Calculated properties

According to LDA, CrZnTe2 (R-3m) (remark: not the ground state) has a mean density of states in a window of roughly ±0.2 eV centred on EF of 0.465 states/eV per atom, a Fermi velocity averaged over the Fermi surface of 4.424 10⁵ m/s, a spin polarization near the Fermi level of 3.09 % and a largest on-site spin moment of 3.108 μB.
At the PBEsol level, a (11-20)-oriented N-phase sodium niobium oxide surface (film thickness 5.5 Å) shows a computed direct gap Eg,dir of 3.391 eV. Experiment gives bulk NaNbO3 (Pbcm) a smallest direct gap of 4.45 eV (295 K, spectroscopic ellipsometry).
According to PBE, the (11-20) surface of HgCdSTe (R3m) (8.9 Å film) has a computed direct gap Eg,dir of 1.089 eV.
At the PBE level, a (010)-oriented Mg2Zn2STe3 surface (Cm) (film thickness 8.5 Å) shows an ionization potential (IP) of 5.64 eV.
According to PBEsol, a (010)-oriented Fe2GeSi surface (Pmn21) (film thickness 5.5 Å) has a mean density of states in a window of roughly ±0.2 eV centred on EF of 0.763 states/eV per atom, a spin polarization near the Fermi level of -37.93 % and a largest on-site spin moment of 2.051 μB.
According to PBE, CaMg3F8 (Pm-3m) has a computed band gap Eg of 6.09 eV.
At the PBE level, Zr2Co2PSb (R3m) shows a computed maximum bandgap in the neighbourhood of the Fermi energy of 1.035 eV and a computed E_LUMO − E_HOMO of 1.035 eV.
According to PBEsol, P_{Ge} in FeSi-type RuGe (sublattice concentration 1/16) has a substitutional energy of -0.35 eV.